{"formula": "Mo₀.₈₈₁Cr₀.₁₁₉Si₂", "sg": "P6₂22, No. 180", "case": "random solid solution", "xc": "HSE06", "calculated bandgap energy [eV]": 0.7}
{"formula": "Ge(Se₀.₁₀₄S₀.₈₉₆)₂", "sg": "Fdd2, No. 43", "case": "random solid solution", "xc": "HSE06", "calculated bandgap energy [eV]": 3.2}
{"formula": "CdSn₀.₁Si₀.₉P₂", "sg": "I4̄2d, No. 122", "case": "random solid solution", "xc": "HSE06", "calculated bandgap energy [eV]": 2.0}
{"formula": "Ni2Si0.125Ge0.875O4", "sg": "Fd-3m", "case": "random alloy", "xc": "HSE06", "calculated bandgap energy [eV]": 4.0}
{"formula": "GdV₀.₇₅Fe₀.₂₅O₃", "sg": "Pnma, No. 62", "case": "random solid solution", "xc": "HSE06", "calculated bandgap energy [eV]": 2.2}
{"formula": "BaMo₀.₆₅W₀.₃₅O₄", "sg": "I4₁/a, No. 88", "case": "random solid solution", "xc": "HSE06", "calculated bandgap energy [eV]": 5.7}
{"formula": "NaCl·H₂O", "sg": "Pmma, No. 51", "xc": "r2SCAN+rVV10", "calculated bandgap energy [eV]": 5.7}
{"formula": "Ca₀.₁Sr₀.₉MoO₄", "sg": "I4₁/a, No. 88", "case": "random solid solution", "xc": "HSE06", "calculated bandgap energy [eV]": 5.2}
{"formula": "V₃S₅", "sg": "P1, No. 1", "xc": "r²SCAN", "calculated bandgap energy [eV]": 0.1}
{"formula": "V₀.₃₅Ti₀.₆₅O₂", "sg": "Pnma, No. 62", "case": "random solid solution", "xc": "HSE06", "calculated bandgap energy [eV]": 2.5}
{"formula": "Sn0.762Nb0.238Se2", "sg": "P-3m1", "case": "random alloy", "xc": "HSE06", "calculated bandgap energy [eV]": 0.5}
{"formula": "Cu3PS4", "sg": "Pmn21", "xc": "r²SCAN", "calculated bandgap energy [eV]": 1.4}
{"formula": "Fe₂P₂O₇", "sg": "P1̄, No. 2", "xc": "r2SCAN+U", "calculated bandgap energy [eV]": 3.5}
{"formula": "(Cu₀.₈₇₅In₀.₁₂₅)₂O", "sg": "Pn3̄m, No. 224", "case": "random solid solution", "xc": "HSE06", "remark": "The cell didn't keep the structure that is given, since its atoms lie 0.33 Å (rms) from their sites and it was strained by 4%, so its values are those of a distorted form", "calculated bandgap energy [eV]": 0.7}
{"formula": "CdGe₀.₃₇₅Si₀.₆₂₅P₂", "sg": "I4̄2d, No. 122", "case": "random solid solution", "xc": "HSE06", "calculated bandgap energy [eV]": 2.0}
{"formula": "Gd2SnRuO7", "sg": "Fd-3m", "case": "random alloy", "xc": "HSE06", "calculated bandgap energy [eV]": 2.1}
{"formula": "CuSc₀.₃₆₇Ga₀.₆₃₃O₂", "sg": "R3̄m, No. 166", "case": "random solid solution", "xc": "HSE06", "calculated bandgap energy [eV]": 2.9}
{"formula": "GdTi₀.₇₅Ga₀.₂₅O₃", "sg": "Pnma, No. 62", "case": "random solid solution", "xc": "HSE06", "calculated bandgap energy [eV]": 2.2}
{"formula": "SrZr₀.₁₂₅Sn₀.₈₇₅O₃", "sg": "Pnma, No. 62", "case": "random solid solution", "xc": "HSE06", "calculated bandgap energy [eV]": 4.2}
{"formula": "CaYAu₂Ga₄", "sg": "Amm2, No. 38", "xc": "r²SCAN", "calculated bandgap energy [eV]": 0.0}
{"formula": "Cd0.636Mg0.364Se", "sg": "P63mc", "case": "random alloy", "xc": "HSE06", "calculated bandgap energy [eV]": 2.2}
{"formula": "AgGa₀.₅Al₀.₅O₂", "sg": "R3̄m, No. 166", "case": "random solid solution", "xc": "HSE06", "calculated bandgap energy [eV]": 2.4}
{"formula": "Pb₀.₈₇₅Ni₀.₁₂₅S", "sg": "Fm3̄m, No. 225", "case": "random solid solution", "xc": "HSE06", "calculated bandgap energy [eV]": 0.9}
{"formula": "Nb₂CAs MAX phase", "xc": "r²SCAN", "calculated bandgap energy [eV]": 0.0, "observed": "band gap 0 eV (a metal, no gap)"}